{"formula": "CaPdAg4", "sg": "F-43m", "xc": "LDA", "volume per atom [Å3/atom]": 17.8}
{"formula": "NaMgAs", "sg": "F-43m", "experiment": "NaMgAs (P4/nmm): volume = 23.26 Å³/atom (diffraction)", "xc": "rSCAN", "volume per atom [Å3/atom]": 22.9}
{"formula": "Ge3Si", "sg": "P-4m2, No. 115", "case": "-1.5% strain applied along the [001] axis", "xc": "GGA-PBEsol", "volume per atom [Å3/atom]": 21.8}
{"formula": "ZnPtBa2N", "sg": "P4/mmm, No. 123", "xc": "GGA-PBEsol", "volume per atom [Å3/atom]": 24.9}
{"formula": "Ga3Ni2Co", "sg": "P4/mmm, No. 123", "case": "at p = 6 GPa", "xc": "AM05", "volume per atom [Å3/atom]": 11.3}
{"formula": "HgHBr", "sg": "P1, No. 1", "xc": "r²SCAN", "volume per atom [Å3/atom]": 28.1}
{"formula": "InAu", "sg": "I41/amd, No. 141", "xc": "WC", "volume per atom [Å3/atom]": 20.2}
{"formula": "GaAlO3", "sg": "R3m", "case": "at 1 GPa", "xc": "PET-MAD-S 1.6+D3(BJ) (machine-learned potential)", "volume per atom [Å3/atom]": 9.7}